First-principles data

| Compound | Symmetry | System | experimental value | Method | Remark | Result |
|---|---|---|---|---|---|---|
| Zn₅Ba | Cmcm | - | - | DFT (PBEsol) | - | density of states within about 0.4 eV of the Fermi level 0.394 states/eV per atom |
| SrMgGe3 | Cmcm | - | - | PET-MAD-S 1.6 (machine-learned potential) | - | lowest optical phonon at the zone centre (negative if imaginary) 30.14 cm⁻¹ |
| tantalum disulfide (TaS₂) | R-3m | - | TaS2 (Fmm2): volume 35.06 Å³/atom (diffraction) | HSE06+D3(BJ) | - | volume 18.5 Å³ per atom |
| (10-10)-oriented Sn₅Mg surface | P-62m | 14.8 Å thick film | - | MACE-MPA-0 (machine-learned potential) | - | surface energy 0.30 J/m² |
| BaYAgSe3 | Cmcm | (110) surface, 12.1 Å film | - | DFT (PBEsol) | - | surface energy 0.63 J/m² |
| Ga4PBiSb2 | P-42m | - | - | DFT (PBEsol) | - | bulk modulus 54 GPa |
| tantalum phosphide (TaP) | I4₁md | point defect Nb_Ta, 5.56% Nb-doped | - | r²SCAN+rVV10 | - | computed gap between filled and empty levels 0.000 eV |
| (010)-oriented Pt₂RhGe₄ surface | C2/m | 8.4 Å thick film | - | r2SCAN meta-GGA | - | mean distance to the nearest neighbour 2.435 Å; distance between the film's outermost nuclei 6.840 Å; shortest distance between two atoms 2.377 Å |
| Sn₂InBr₅ | Fmmm | point defect Zn_In, 1 out of 4 | - | HSE06 hybrid DFT | doubtful | net spin moment of the cell 1 μB |
| (001)-oriented PbSr₂ surface | Pnma | 10.1 Å thick film | - | r2SCAN meta-GGA | - | electron affinity 2.40 eV |
| MgCd4S5 | I-4m2 | I substituting for S (site 2 of 3), 1 in 15 | - | r²SCAN+SOC | - | computed widest gap near the Fermi level 1.786 eV; computed gap between filled and empty levels 0.000 eV |
| V3Pd4 | P6/mmm | neutral V vacancy, 28-atom cell, Pd-rich | - | DFT (PBEsol) | - | defect formation energy 1.20 eV |